DFT results

MoCrNi [Imma, #74] by r2SCAN → cell volume per atom 12 Å³/atom
NbAs2 [C2/m, #12] by HSE06 → theoretical bandgap energy 0.0 eV [observed: band gap = 0 eV (a metal, no gap)]
FeRuSi4 [P4/mmm], 1 + 1 superlattice by rMS-RPBEl → mean density of states in a window of roughly ±0.4 eV centred on E_F 0.328 states/eV per atom
Hf4C2TeSe [R3m, #160], superlattice with a 2 + 2 repeat by MACE-MPA-0 (machine-learned potential) → cell volume per atom 17 Å³/atom
Y2Ni2Cu2ZnCd [Pc, #7], superlattice with a 2 + 2 repeat by r2SCAN → mean density of states in a window of roughly ±0.4 eV centred on E_F 0.560 states/eV per atom
MnSnNi6 [P4/mmm, #123], superlattice with a 1 + 1 repeat by MACE-MPA-0 (machine-learned potential) → bulk elastic modulus 179 GPa
BaSrCu2Si4 [Amm2, #38], superlattice with a 1 + 1 repeat by MACE-MPA-0 (machine-learned potential) → highest Gamma-point phonon wavenumber of the calculated cell 339.3 1/cm
HfZrNi2Au2Al2 [P3m1, #156], superlattice with a 1 + 1 repeat by r2SCAN → cell volume per atom 16 Å³/atom
Cu3Ag3Al2 [Pmm2, #25], superlattice with a 1 + 1 repeat by r2SCAN → cell volume per atom 14 Å³/atom
Pd2Pt2CoNi [P4mm, #99], superlattice with a 1 + 1 repeat by optB88-vdW+SOC → mean density of states in a window of roughly ±0.4 eV centred on E_F 1.284 states/eV per atom, maximum local spin moment 1.961 μ_B, maximum absolute local orbital moment 0.096 μ_B
wolframite-type MgMoO4 [P2/c, #13] by PBEsol (remark: doubtful) → harmonic mean of the directional hole effective masses 2.957 m_0
Ta4W2TiAl [P4/mmm, #123], superlattice with a 1 + 1 repeat by r2SCAN+SOC → mean density of states in a window of roughly ±0.4 eV centred on E_F 0.848 states/eV per atom
Ba6S5 [C2/m, #12] by PET-OMAD-S (machine-learned potential) → θ_D^el 221.4 K
HfZrAl3 [Cc, #9], superlattice with a 2 + 2 repeat by PBEsol → cell volume per atom 18 Å³/atom
La4Se3S3 [P-1, #2], superlattice with a 2 + 2 repeat by PBEsol → strong-absorption onset (α = 10 μm⁻¹) 2.315 eV, 589 nm reflectivity 29.67 %, optical constant n at 589 nm 3.372, extinction coefficient k at 589 nm 0.252, optical constant n at 193 nm 1.944, extinction coefficient k at 193 nm 2.153
CrHfCN [I-4m2, #119], superlattice with a 1 + 1 repeat by GAM → mean density of states in a window of roughly ±0.4 eV centred on E_F 0.351 states/eV per atom, near-E_F spin polarization 51.05 %, maximum local spin moment 2.851 μ_B
zircon GdVO4 by HSE06+BSE (remark: doubtful) → exciton binding energy (lowest direct state) 1.347 eV, BSE refractive index at 589 nm 2.147
SiP, sheet, two layers, parallel, P over Si by vdW-DF3-opt2 → conduction band minimum below the vacuum level 4.7 eV
MgAlY6C2 [P4/mmm, #123], superlattice with a 2 + 2 repeat by N12 → theoretical bandgap energy 0.0 eV
WC-type MoN by AM05 → cell volume per atom 10 Å³/atom [observed: MoN (P63mc): volume = 10.01 Å³/atom (diffraction)]
NiPtSi [P4/nmm, #129] by r2SCAN → calculated density 12.33 g/cm³, avg. NN distance r_NN 2.323 Å, a 3.555 Å, c 6.007 Å, mean separation ⟨d⟩ between platinum and its 13 closest neighbors 2.776 Å
TaNbB3 [Amm2, #38], superlattice with a 1 + 1 repeat by PET-OMat-S (machine-learned potential) → cell volume per atom 10 Å³/atom
Sc2Ti2GaGe [P4mm, #99], superlattice with a 1 + 1 repeat by r2SCAN → magnetic moment per atom 0.3 Bohr magnetons per atom
K2Na2PoTe [P4mm, #99], superlattice with a 1 + 1 repeat by PBEsol → Hill shear modulus 9.43 GPa, E_VRH 23.89 GPa, highest Gamma-point phonon wavenumber of the calculated cell 184.8 1/cm, median optical excitation energy 4.310 eV, isotropic Poisson ratio (VRH) 0.267, longitudinal acoustic velocity (polycrystalline average) 2.866 km/s